DFT results

A neutral N vacancy (site 4 of 4) in α-Si3N4 (P31c) (28-atom cell, N-rich) was studied in DFT-PBEsol (remark: doubtful), where its defect formation energy equals 5.80 eV.
Neutral Ta on the W site in TaWTe₄ (P6̄m2) (24-atom simulation cell) was studied in DFT-PBE (remark: doubtful), where its density of electronic states g(E) within roughly 0.4 eV on either side of the Fermi level equals 0.581 states/eV per atom.
Within rev-vdW-DF2, TiMoTe₄ (Pmn2₁) is found to have a density of electronic states g(E) within roughly 0.4 eV on either side of the Fermi level of 0.654 states/eV per atom.
Within DFT-PBE, a thin (101̄0)-oriented layer of GaSb (thickness of about 8 Å, with substitution of the outermost Sb by As) is found to have a calculated smallest direct gap of 0.825 eV.
Within rev-vdW-DF2, a 2D sheet of TaNb₃C₂S₄ is found to have a density of electronic states g(E) within roughly 0.4 eV on either side of the Fermi level of 0.291 states/eV per atom.
Within PET-OMat-S (machine-learned potential), Hf2S (P63/mmc) is found to have a volume of 19.5 Å3/atom.
Within DFT-PBE, a neutral Ta-on-Y antisite in M'-YTaO4 (P2/c) (24-atom cell) is found to have a maximum local spin moment of 0.903 μB.
Within DFT-PBE, a neutral Sb vacancy in In2AsSb (P-4m2) (32-atom cell) is found to have an average nearest-neighbor outward relaxation at the defect site of -0.427 Å and a largest displacement of a host atom of 0.618 Å.
Within DFT-r2SCAN, Al2SbAs (P-4m2) is found to have a maximum phonon frequency at Γ (simulation cell) of 375.0 cm^-1 and an energy relative to the composition-weighted average of AlAs and AlSb in their F4̄3m forms of 39.75 meV per atom.
A (100) slab of TiSnO₄ (I4̄m2) (d_slab = 7.6 Å) was studied in DFT-PBE, where its EA equals 4.13 eV.
O substituting for N (next to 3 Sc and 3 Y) in YSc2N3 (P-3m1) (1 in 12) was studied in vdW-DF (remark: doubtful: it includes the strain energy of another functional's geometry), where its ΔE_sub equals -3.02 eV.
The (11-20) surface of AlVC2 (P63mc) (6.6 Å film) was studied in DFT-PBEsol, where its average nearest-neighbor distance equals 1.873 Å, its vertical distance between the film's topmost and bottommost nuclei equals 5.243 Å and its minimum interatomic distance equals 1.814 Å.
The (0001) surface of corundum-type In2O3 (R-3c) (4.8 Å film) was studied in DFT-PBEsol, where its average nearest-neighbor distance equals 2.031 Å, its vertical distance between the film's topmost and bottommost nuclei equals 3.125 Å and its minimum interatomic distance equals 1.999 Å.
Within DFT-PBEsol, WTiO4 (Cmmm) is found to have a volume of 10.7 Å3/atom.
A (112̄0) slab of Fe₂SeTe (P6̄m2) (d_slab = 7.8 Å) was studied in DFT-PBE, where its density of electronic states g(E) within roughly 0.2 eV on either side of the Fermi level equals 1.179 states/eV per atom, its spin polarisation near the Fermi level equals -30.97 % and its maximum local spin moment equals 1.619 μB.
Within MACE-MPA-0 (machine-learned potential), Ge₄HfSn₂SiO₁₆ (P1) is found to have a G_Hill of 18.05 GPa, a Hill-averaged Young's modulus of 39.33 GPa and a maximum phonon frequency at Γ (simulation cell) of 987.7 cm^-1.
A (100) film of NiSi (about 10 Å thick, with Ge for the outermost Si) was studied in DFT (LDA), where its density of electronic states g(E) within roughly 0.2 eV on either side of the Fermi level equals 0.415 states/eV per atom.
LaPd₂Sb₂ (P4/nmm) was studied in DFT (LDA), where its lattice parameter a equals 4.614 Å and its c equals 10.27 Å. Experiment gives it a = 4.568, c = 10.266 Å (CaBe2Ge2 type, polycrystal, x-ray diffraction).
A neutral O vacancy defect in ilmenite-type MnSnO₃ (40-atom simulation cell) was studied in DFT-r2SCAN, where its average nearest-neighbor outward relaxation at the defect site equals 0.009 Å and its largest displacement of a host atom equals 0.264 Å.
Substitutional Al on the Zn site in Mg₅Zn₂O₇ (C2/m) (site fraction 1/6) was studied in DFT-r2SCAN, where its ΔE_sub equals -0.75 eV.
Within MACE-MPA-0 (machine-learned potential), substitutional Ag on the Sn site in SnGeO₄ (P4̄2₁m) (site fraction 1/4) is found to have a ΔE_sub of 6.25 eV.
Within DFT-PBEsol, a (101̄1) slab of GeSb₂Te₄ (R3̄m) (d_slab = 3.7 Å) is found to have a surface energy σ of 0.43 J/m2.
Within DFT (LDA), a neutral In vacancy defect in InGaSe₂ (P6̄m2) (vs. pure elements, 32 atoms/cell) (remark: doubtful: it includes the strain energy of another functional's geometry) is found to have a defect formation energy of 2.55 eV.
A 2D sheet of Cr₂O₅ (Pmmn) (thickness 1 layer) was studied in revPBE (remark: doubtful: it includes the strain energy of another functional's geometry), where its formation enthalpy equals -1.66 eV atom⁻¹.
A (11-20) film of GaAlPSb (about 8 Å thick (on the ordered crystal's own axes), with N for the outermost Sb) was studied in DFT-PBE, where its ionisation energy equals 5.24 eV.
Within DFT-PBEsol, the (10-10) surface of wurtzite InN (P63mc) (12.3 Å film) is found to have a surface energy σ of 1.36 J/m2.
The (110) surface of SrCu2Sb2 (P4/nmm) (9.0 Å film) was studied in r2SCAN+SOC, where its calculated electronic band gap equals 0.00 eV. As measured, bulk SrCu2Sb2 (P4/nmm) has a band gap of 0 eV (a metal, no gap).
Substitutional Pb on the Bi site (site 2 of 2) in a sheet of Bi₂InSbTe₆ (site fraction 1/4) was studied in DFT-PBE (remark: doubtful: it includes the strain energy of another functional's geometry), where its ΔE_sub equals 0.26 eV.
The (11-20) surface of NaSbSeTe (R3m) (8.4 Å film) was studied in DFT-PBEsol, where its EA equals 3.52 eV.
Within PET-OMat-S (machine-learned potential), substitutional Nb on the Ta site (next to 2 Ta and 6 W) in TaW (P2/m) (site fraction 1/16) is found to have a ΔE_sub of 0.09 eV.
A (001) film of HfC (about 12 Å thick, with V for the outermost Hf) was studied in DFT (LDA), where its work function equals 4.82 eV.
Within EAM (force field), FeCo₂Pt₃ (C2/m) is found to have a bulk elastic modulus of 228 GPa.